Calculated properties

Compound & Symmetry & System & Theory & Remark & Result & experiment \\
\hline
CaCuO2 & P4/mmm & - & PBEsol+DMFT & - & largest lasting moment of a d shell in the paramagnet 0.225 μB; largest instantaneous moment of a d shell 0.790 μB & - \\
Zr2PdH2 (zirconium palladium hydride) & I4/mmm, #139 & (100) surface plane, 4.7 Å film & DFT-r2SCAN & - & work function 4.0 eV & - \\
ordered VSnS1.5Se2.5 & Cm, #8 & - & rVV10 & - & magnetic moment 0.1 μB/atom & - \\
boron carbide & Cm, #8 & substitutional germanium on the carbon site (site 1 of 3), 1 in 12 & DFT-HSE06 & - & calculated widest gap near the Fermi level 3.754 eV; calculated gap between filled and empty levels 3.754 eV & undoped B4C (icosahedral, R-3m): band gap 2.0 eV \\
intermetallic MgScGa & P-62m, #189 & (10-10) surface plane, 12.0 Å film & DFT-r2SCAN & - & work function 3.5 eV & - \\
ordered TaSe0.75S1.25 & Cm, #8 & - & HSEsol & doubtful: it includes the strain energy of another functional's geometry & energy of mixing from TaSe2 and TaS2 in the R-3m structure -0.644 meV/atom & - \\
ordered Zr0.5Ti0.5O2 & I41md, #109 & (110) surface plane, 9.4 Å film & DFT-PBEsol & - & electron affinity 4.5 eV & - \\
Al2Se5 (aluminum selenide) & C2/m, #12 & neutral aluminum vacancy defect, 42-atom cell & SCAN+rVV10 & doubtful: the moment doesn't fit the electron count, so bands are partly filled on this k-mesh & net spin moment of the cell 0.743 μB; largest spin moment on one atom 0.081 μB & - \\
BaAu3Si (barium gold silicide) & I4mm, #107 & (100) surface plane, 4.7 Å film & HSEsol+SOC & - & calculated band gap 0.0 eV & - \\
A15 Nb3Pt & Pm-3n, #223 & substitutional magnesium on the platinum site, 1 in 8 & DFT-PBEsol & - & substitution energy 2.4 eV & - \\
intermetallic Zn2In3 & - & (100)-cut slab, about 11 Å thick & DFT-r2SCAN & - & density of states within about 0.2 eV of the Fermi level 0.412 states/eV per atom & - \\
ordered HfS1.25Se0.25Te0.5 & Pm, #6 & two-dimensional crystal, 2 layers & DFT (LDA) & - & calculated band gap 0.0 eV & - \\
Zn2Cr3AlSe8 (zinc chromium aluminum selenide) & R-3m, #166 & neutral selenium vacancy defect (next to 1 Al, 2 Cr and 1 Zn), 28-atom cell & DFT-HSE06 & doubtful & calculated widest gap near the Fermi level 0.227 eV & - \\
Ba4InO (barium indium oxide) & - & (001)-cut slab, about 9 Å thick (on the ordered crystal's own axes), with Pb for the outermost Ba & DFT-HSE06 & - & work function 2.3 eV & - \\
cubic antiperovskite Ca3GeO & - & substitutional chlorine on the oxygen site, 1 in 8 & DFT-r2SCAN & doubtful: the moment doesn't fit the electron count, so bands are partly filled on this k-mesh & calculated widest gap near the Fermi level 0.204 eV; calculated gap between filled and empty levels 0.000 eV & Ca3GeO (Imma): optical gap 0.8 eV (from a Tauc plot for a direct gap, at room temperature, by diffuse reflectance, on a pressed powder) \\
Mg2Cd3S4Te & R3m & (11-20) surface, 8.3 Å film & DFT-PBEsol & - & surface energy 0.4 J/m2 & - \\